## CoTi4Zn3 (P4/mmm, tetragonal)
r2SCAN meta-GGA results
atomic volume: 14.6 A^3/atom

## Al5As4Ga3P4 (P1, triclinic)
HSE06 hybrid DFT results
calculated band gap: 0.00 eV

## C5H4N2O3Te2 (P-1, triclinic)
HSE06+D3 results
calculated smallest valence-to-conduction band gap at the same k-point: 2.910 eV

## C3NbTa2 (I4/mmm, tetragonal)
SCAN results
remark: doubtful: it includes the strain energy of another functional's geometry
configurational energy (Cmcm ordering taken as zero): -1.712 meV atom⁻¹

## CuKS3U (Cmcm, orthorhombic), +1.5% uniaxial strain along [001]
PBEsol+SOC results
magnetic moment: 0.28 μB/atom

## Ti3TaRu3Co (P4mm)
MACE-MPA-0 (machine-learned potential) results
atomic volume: 14.6 A^3/atom

## NbO8TaY2 (Pnc2, orthorhombic), at 12 GPa
DFT (PBEsol) results
atomic volume: 11.9 A^3/atom

## CeInRh (P-62m, hexagonal), +0.75% biaxial strain in the (0001) plane
r2SCAN meta-GGA results
length of lattice vector a: 7.632 Å
lattice parameter c: 3.903 Å
calculated density: 9.054 g/cm3
average nearest-neighbor distance: 2.870 Å
shortest Rh–neighbor distance in the first coordination shell: 2.742 Å
maximum first-shell bond length around rhodium: 3.019 Å
observed: unstrained CeInRh (Fe2P type, P-62m): a = 7.547, c = 4.05 Å

## Ce3NZn (P4/mmm, tetragonal)
DFT (PBEsol) results
DOS within ~0.2 eV of E_F: 2.254 states/eV per atom
polycrystalline shear modulus in the Voigt-Reuss-Hill approximation: 35.17 GPa
VRH Young's modulus: 91.28 GPa
C11: 123.3 GPa
C12: 73.48 GPa
C13: 56.84 GPa

## Mg3N4SiSr (Cm, monoclinic)
MS-PBEl results
average electron effective mass: 0.30 m₀

## GeSi (P-6m2, hexagonal), -1.5% biaxial strain in the (10-10) plane
Tersoff (force field) results
atomic volume: 20.8 A^3/atom

## 4Hb-Se2Ta, +2.4% biaxial strain in the (10-10) plane
rev-vdW-DF2 results
atomic volume: 22.6 A^3/atom
observed: unstrained Se2Ta (P63/mmc): volume = 21.75 Å³/atom (diffraction)

## Hf3ZrS2Se6 (P3m1)
r2SCAN0 results
calculated band gap: 1.98 eV

## CoSn4 (P4/nbm), +1% biaxial strain in the (001) plane, other dimensions held
HSE06 hybrid DFT results
calculated band gap: 0.00 eV

## Ge5Si2 (R3m, rhombohedral), at 4.5 GPa
LAK results
calculated band gap: 0.88 eV

## AlFSe (P-1, triclinic), on the lattice of AlTeF
HSE06+D3(BJ) results
calculated band gap: 3.82 eV

## Mn5Ni (P6_3/mmc, hexagonal)
MACE-MPA-0 (machine-learned potential) results
polycrystalline shear modulus in the Voigt-Reuss-Hill approximation: 75.36 GPa
VRH Young's modulus: 192.2 GPa
C11: 257.4 GPa
C12: 117.2 GPa
C13: 68.10 GPa
C33: 265.0 GPa

## CdPb4S5 (R-3m, rhombohedral)
PET-MAD-S 1.6 (machine-learned potential) results
C44: 32.84 GPa
polycrystalline Poisson's ratio ν (Hill average): 0.331
longitudinal sound velocity v_l (polycrystalline): 3.535 km s⁻¹
polycrystalline shear wave velocity: 1.778 km s⁻¹
Debye temperature derived from elastic moduli: 202.1 K

## Bi2NaO12RbTi4 (Amm2, orthorhombic), on the lattice of KNaBi2Ti4O12
DFT (PBEsol) results
remark: doubtful: it relaxed to a cell whose proportions differ from the given one's by over 8%
average electron effective mass: 0.87 m₀

## Cs2NaNF6 (Fm-3m), at 9 GPa
rev-vdW-DF2 results
atomic volume: 13.8 A^3/atom

## MgO6P2 (P-31m, trigonal)
r2SCAN meta-GGA results
heat of formation: -2.44 eV atom⁻¹

## BiLa2SbY (Pmc2_1, orthorhombic)
r2SCAN meta-GGA results
calculated density: 7.094 g/cm3
average nearest-neighbor distance: 3.232 Å
length of lattice vector a: 4.474 Å
b lattice parameter: 8.545 Å
lattice parameter c: 8.542 Å
average of the 9 shortest interatomic distances from the Bi site: 3.400 Å

## CaCl2O6 (C2/c, monoclinic)
TM results
atomic volume: 13.6 A^3/atom

## Ni7W (Fm-3m, cubic), +1.6% uniaxial strain along [111]
DFT (PBEsol) results
remark: doubtful
near-E_F spin polarization: -8.12 %
max. atomic spin moment m_s: 0.154 Bohr magnetons